Relaxed structures from a DFT study of Ag on Ge's site in GeO2 (P3121)

They can include metastable forms and reference structures, such as a clean host or a free molecule. Learned potentials proposed many of the starting structures, and made any amorphous part.

A periodic cell (AgGe23O48, charge +1, net moment 2 μB), relaxed in DD-RSH-CAM with forces of up to 0.44 eV/Å left:
72
Lattice="-4.9875 -8.6387 0 -9.9751 0 0 0 0 -11.3487" pbc="T T T"
Ge -8.715 -6.268 -11.342
Ge -11.104 -1.976 -11.262
O -6.947 -0.32 -11.23
O -9.378 -4.796 -10.785
O -4.184 -4.62 -10.796
O -1.761 -0.451 -10.799
Ag -11.837 -7.382 -10.04
O -8.742 -7.344 -10.01
O -6.234 -2.896 -9.99
O -11.171 -2.99 -9.87
Ge -5.235 -4.175 -9.48
Ge -7.687 -8.577 -9.445
Ge -10.222 -4.325 -9.364
O -6.176 -5.514 -8.968
O -8.493 -1.488 -8.956
O -3.667 -1.23 -8.888
O -9.153 -0.393 -8.893
O -11.216 -5.635 -8.806
O -11.599 -8.17 -8.155
O -6.723 -8.055 -8.129
O -9.177 -3.962 -8.055
O -4.223 -3.799 -8.149
Ge -6.077 -6.561 -7.598
Ge -3.58 -2.319 -7.575
Ge -8.527 -2.482 -7.474
Ge -11.039 -6.757 -7.42
O -4.447 -6.708 -7.09
O -9.389 -6.836 -6.979
O -1.978 -2.603 -7.03
O -6.953 -2.79 -6.876
O -6.904 -6.021 -6.185
O -9.455 -1.756 -6.235
O -4.454 -1.746 -6.206
O -11.918 -6.112 -6.091
Ge -13.563 -6.32 -5.665
Ge -11.065 -1.994 -5.695
Ge -8.507 -6.276 -5.63
Ge -6.041 -2.016 -5.638
O -6.765 -0.541 -5.182
O -9.099 -4.771 -5.063
O -1.717 -0.499 -5.138
O -4.105 -4.829 -4.953
O -13.779 -7.478 -4.412
O -8.667 -7.407 -4.329
O -11.153 -3.051 -4.348
O -5.997 -2.967 -4.184
Ge -7.754 -0.087 -3.851
Ge -10.157 -4.324 -3.792
Ge -2.725 -0.096 -3.822
Ge -5.212 -4.4 -3.748
O -11.208 -5.592 -3.312
O -6.351 -5.566 -3.269
O -3.653 -1.446 -3.255
O -8.7 -1.369 -3.234
O -11.716 -8.185 -2.59
O -6.809 -8.24 -2.436
O -9.264 -3.91 -2.391
O -4.178 -4.041 -2.213
Ge -11.157 -6.695 -2.006
Ge -6.317 -6.686 -1.952
Ge -8.621 -2.407 -1.86
Ge -3.626 -2.309 -1.786
O -4.665 -6.683 -1.473
O -9.634 -6.938 -1.283
O -7.029 -2.696 -1.304
O -2.091 -2.703 -1.17
Ge -3.793 -5.337 -0.919
O -12.169 -5.944 -0.777
O -7.141 -6.026 -0.61
O -9.55 -1.775 -0.564
O -4.595 -1.723 -0.547
Ge -6.255 -1.829 -0.009

A periodic cell (AgGe23O48, net moment 1 μB), relaxed in DD-RSH-CAM with forces of up to 0.22 eV/Å left:
72
Lattice="-4.9875 -8.6387 0 -9.9751 0 0 0 0 -11.3487" pbc="T T T"
Ge -11.067 -2.103 -11.291
O -4.327 -4.49 -10.998
O -6.808 -0.42 -10.932
O -9.143 -4.804 -10.739
O -1.58 -0.56 -10.705
O -8.635 -7.419 -10.053
O -11.22 -3.219 -9.994
O -13.826 -6.778 -9.884
O -6.131 -2.861 -9.946
Ge -5.167 -4.228 -9.513
Ag -8.729 -0.01 -9.454
Ge -2.626 -0.009 -9.456
Ge -10.153 -4.431 -9.4
O -11.116 -5.799 -8.969
O -8.836 -1.882 -9.026
O -6.234 -5.439 -8.918
O -3.646 -1.241 -8.861
O -6.571 -8.097 -8.204
O -4.158 -3.853 -8.172
O -11.799 -8.236 -7.98
O -9.317 -4.169 -7.912
Ge -6.082 -6.553 -7.62
Ge -3.609 -2.355 -7.554
Ge -11.08 -6.686 -7.516
Ge -8.638 -2.62 -7.524
O -4.503 -6.857 -7.019
O -2.013 -2.58 -6.982
O -9.503 -7.003 -6.928
O -7.023 -2.751 -6.942
O -7.001 -6.027 -6.269
O -11.985 -6.023 -6.22
O -9.464 -1.826 -6.226
O -4.548 -1.768 -6.243
Ge -8.576 -6.299 -5.663
Ge -3.619 -6.267 -5.672
Ge -11.068 -1.987 -5.662
Ge -6.144 -2.015 -5.67
O -9.178 -4.794 -5.11
O -4.238 -4.767 -5.13
O -6.75 -0.488 -5.147
O -1.66 -0.46 -5.128
O -13.664 -7.362 -4.348
O -8.601 -7.35 -4.304
O -11.174 -3.054 -4.318
O -6.182 -3.011 -4.27
Ge -10.177 -4.342 -3.791
Ge -5.188 -4.311 -3.771
Ge -7.689 -0.007 -3.782
Ge -2.625 -0.007 -3.782
O -11.17 -5.643 -3.291
O -3.61 -1.305 -3.258
O -6.183 -5.6 -3.244
O -8.676 -1.291 -3.215
O -4.187 -3.861 -2.454
O -11.734 -8.167 -2.418
O -6.645 -8.194 -2.437
O -9.224 -3.887 -2.435
Ge -6.077 -6.669 -1.901
Ge -11.13 -6.641 -1.893
Ge -8.604 -2.387 -1.892
Ge -3.585 -2.357 -1.9
O -9.533 -6.888 -1.321
O -4.473 -6.833 -1.336
O -6.994 -2.632 -1.345
O -2.01 -2.629 -1.293
O -6.998 -6.079 -0.579
O -12.008 -5.91 -0.618
O -4.513 -1.655 -0.634
O -9.488 -1.801 -0.542
Ge -8.595 -6.303 -0.009
Ge -3.648 -6.039 -0.036
Ge -6.09 -1.971 -0.048

A periodic cell (AgGe23O48, charge -2, net moment 1 μB), relaxed in DD-RSH-CAM:
72
Lattice="-4.9875 -8.6387 0 -9.9751 0 0 0 0 -11.3487" pbc="T T T"
Ge -11.087 -2.113 -11.27
O -6.566 -0.106 -11.08
O -4.334 -4.608 -10.914
O -9.289 -4.864 -10.756
O -1.704 -0.579 -10.801
O -4.309 -7.301 -10.246
O -6.214 -2.784 -10.051
O -8.553 -7.365 -10.017
O -11.269 -3.227 -9.973
Ge -5.263 -4.116 -9.556
Ge -7.541 -8.617 -9.448
Ag -12.835 -8.433 -9.367
Ge -10.242 -4.477 -9.367
O -6.274 -5.365 -8.92
O -11.184 -5.804 -8.823
O -3.562 -1.21 -8.838
O -9.188 -1.298 -8.719
O -4.242 -3.764 -8.208
O -6.618 -8.036 -8.132
O -9.259 -3.999 -8.049
O -11.459 -8.472 -7.826
Ge -6.04 -6.501 -7.655
Ge -8.739 -2.405 -7.569
Ge -11.002 -6.899 -7.47
Ge -3.607 -2.321 -7.548
O -4.414 -6.701 -7.142
O -7.082 -2.621 -7.08
O -9.343 -6.852 -7.004
O -2.051 -2.673 -6.912
O -6.885 -5.996 -6.225
O -4.549 -1.724 -6.246
O -11.884 -6.154 -6.149
O -9.46 -2.03 -6.022
Ge -6.195 -1.929 -5.798
Ge -13.531 -6.28 -5.713
Ge -8.486 -6.259 -5.66
Ge -11.094 -2.121 -5.576
O -4.14 -4.777 -5.12
O -1.671 -0.571 -5.091
O -6.785 -0.487 -5.092
O -9.171 -4.834 -5.008
O -13.795 -7.429 -4.453
O -6.2 -3.022 -4.453
O -8.598 -7.398 -4.374
O -11.242 -3.181 -4.232
Ge -5.209 -4.277 -3.867
Ge -7.805 -0.025 -3.799
Ge -2.653 -0.045 -3.792
Ge -10.175 -4.414 -3.68
O -6.3 -5.514 -3.371
O -8.8 -1.28 -3.178
O -3.635 -1.313 -3.218
O -11.182 -5.664 -3.111
O -11.831 -8.178 -2.473
O -6.685 -8.136 -2.478
O -4.272 -3.836 -2.498
O -9.158 -3.893 -2.396
Ge -6.17 -6.568 -2.017
Ge -8.585 -2.366 -1.851
Ge -3.592 -2.395 -1.872
Ge -11.226 -6.751 -1.753
O -4.529 -6.618 -1.59
O -6.956 -2.479 -1.361
O -9.59 -6.974 -1.283
O -1.993 -2.669 -1.307
O -7.091 -6.001 -0.683
O -4.447 -1.726 -0.567
O -12.136 -6.019 -0.505
O -9.488 -1.879 -0.479
Ge -3.829 -6.201 -0.054
Ge -6.104 -1.675 -0.051
Ge -8.639 -6.323 -0.015

A periodic cell (AgGe23O48, charge +1, net moment 4 μB), relaxed in DD-RSH-CAM with forces of up to 0.12 eV/Å left:
72
Lattice="-4.9875 -8.6387 0 -9.9751 0 0 0 0 -11.3487" pbc="T T T"
Ge -11.062 -2.099 -11.3
O -4.344 -4.458 -10.999
O -6.816 -0.388 -10.935
O -9.13 -4.822 -10.738
O -1.544 -0.563 -10.685
O -8.637 -7.43 -10.072
O -13.85 -6.725 -9.914
O -11.132 -3.166 -9.943
O -6.173 -2.834 -9.945
Ag -13.649 -8.578 -9.499
Ge -5.194 -4.2 -9.513
Ge -2.617 -0.003 -9.46
Ge -10.171 -4.493 -9.423
O -11.139 -5.835 -8.973
O -6.251 -5.412 -8.91
O -8.685 -1.902 -8.927
O -3.648 -1.223 -8.862
O -6.552 -8.087 -8.22
O -4.166 -3.832 -8.187
O -11.799 -8.283 -7.982
O -9.329 -4.217 -7.921
Ge -6.085 -6.544 -7.624
Ge -3.609 -2.342 -7.562
Ge -11.083 -6.717 -7.508
Ge -8.626 -2.782 -7.337
O -4.497 -6.84 -7.039
O -2.013 -2.58 -6.99
O -9.496 -7.008 -6.949
O -6.986 -2.761 -6.927
O -7.009 -6.025 -6.274
O -11.991 -6.068 -6.217
O -9.5 -1.85 -6.215
O -4.534 -1.744 -6.243
Ge -8.583 -6.306 -5.668
Ge -3.633 -6.268 -5.669
Ge -11.121 -1.991 -5.636
Ge -6.111 -1.992 -5.637
O -9.186 -4.776 -5.148
O -4.223 -4.756 -5.127
O -6.773 -0.487 -5.142
O -1.684 -0.455 -5.124
O -13.699 -7.368 -4.353
O -8.623 -7.344 -4.304
O -11.188 -3.067 -4.305
O -6.172 -3.01 -4.264
Ge -7.634 -8.637 -3.772
Ge -10.17 -4.348 -3.796
Ge -5.177 -4.314 -3.767
Ge -7.715 0 -3.776
O -11.16 -5.649 -3.301
O -6.195 -5.594 -3.262
O -3.625 -1.303 -3.251
O -8.706 -1.285 -3.215
O -11.757 -8.162 -2.415
O -6.659 -8.191 -2.432
O -9.209 -3.89 -2.446
O -4.192 -3.865 -2.433
Ge -6.084 -6.66 -1.921
Ge -11.13 -6.643 -1.9
Ge -8.607 -2.385 -1.9
Ge -3.588 -2.355 -1.894
O -4.468 -6.799 -1.372
O -6.989 -2.589 -1.357
O -9.534 -6.897 -1.332
O -2.008 -2.632 -1.287
O -6.986 -6.073 -0.585
O -11.999 -5.896 -0.616
O -4.494 -1.65 -0.608
O -9.46 -1.824 -0.511
Ge -3.655 -5.986 -0.087
Ge -6.081 -1.953 -0.06
Ge -8.582 -6.317 -0.03
